First-principles data

Q: What does PBEsol give for hexagonal diamond silicon?
A: The a-axis length is 3.826 Å and the cell parameter along the c axis is 6.327 Å.
Measurements on Si (P63/mmc) find a = 3.8, c = 6.28 Å (δ-Si, α-La type, decompressed from β-Si).

Task: estimate the PBE result for In₃Ga₂AlN₆ (P3m1, trigonal).
Answer: a-axis length 3.379 Å and cell parameter along the c axis 16.62 Å

Q: What does PBE+D3(BJ) give for an antimony dopant on a sulfur site (Sb_S) in VS₂ (vanadium disulfide) (P3̄m1, trigonal) (5.56% Sb substitution)?
A: The a-axis length is 3.156 Å, the cell parameter along the c axis is 5.620 Å, the average of the 3 shortest interatomic distances from the doping site is 2.753 Å and the ΔV_atom/V_atom is 1.377 %.

Task: estimate the PBE result for ordered Zr₀.₂₅Ti₀.₇₅Si₀.₇₅Ge₀.₂₅ (Pm, monoclinic).
Answer: a-axis length 5.129 Å, unit cell dimension b 3.716 Å and cell parameter along the c axis 6.717 Å

Task: estimate the PBE result for an yttrium dopant on a zirconium site (YZr) in ordered Hf₀.₅Zr₀.₅O₂ (P2₁, monoclinic) (1-in-4 replacement).
Answer: a-axis length 5.259 Å, unit cell dimension b 5.243 Å, cell parameter along the c axis 5.381 Å, average of the 7 shortest interatomic distances from the doping site 2.289 Å and ΔV_atom/V_atom 2.207 %

Task: estimate the PBEsol result for SrLaGaO₄ (strontium lanthanum gallate) (I4mm, tetragonal).
Answer: a-axis length 3.840 Å and cell parameter along the c axis 12.48 Å

Task: estimate the r2SCAN result for a 2D sheet of Bi₂InSbTe₆.
Answer: a-axis length 4.344 Å, unit cell dimension b 7.548 Å and thickness t measured between outermost atomic centres 7.426 Å

Task: estimate the PBEsol result for Bi substituting for Pb (8-fold site) in alpha-Pb3V2O8 (C2) (1 in 6).
Answer: a-axis length 9.304 Å, unit cell dimension b 6.206 Å, cell parameter along the c axis 7.393 Å, average of the 8 shortest interatomic distances from the doping site 2.553 Å and ΔV_atom/V_atom -1.422 %

Task: estimate the PBE+D3(BJ) result for ordered GaSe₀.₆₂₅S₀.₃₇₅ (P1, triclinic).
Answer: a-axis length 3.715 Å, unit cell dimension b 6.432 Å and cell parameter along the c axis 16.23 Å

Task: estimate the r2SCAN result for GaB₂As₃ (P3m1, trigonal).
Answer: a-axis length 3.587 Å and cell parameter along the c axis 8.920 Å

Q: What does r2SCAN give for an antimony dopant on a tellurium site (SbTe) (site 1 of 5) in ordered Cd₀.₄Hg₀.₄Zn₀.₂Te (R3m, rhombohedral) (20% Sb substitution)?
A: The a-axis length is 4.545 Å, the cell parameter along the c axis is 56.53 Å, the average of the 4 shortest interatomic distances from the doping site is 2.710 Å and the ΔV_atom/V_atom is -0.874 %.

Task: estimate the PBEsol result for Mn₃Si (trimanganese silicide) (Fm3̄m, cubic) (remark: doubtful).
Answer: a-axis length 5.582 Å, ρ 7.368 g/cc, average nearest-neighbor distance ⟨dNN⟩ 2.417 Å and separation of the closest pair of atoms 2.417 Å
As measured, Mn3Si (Fm-3m) has a = 5.715 Å (diffraction) and a density of 6.71 g/cm³ (low temperature form, pycnometry).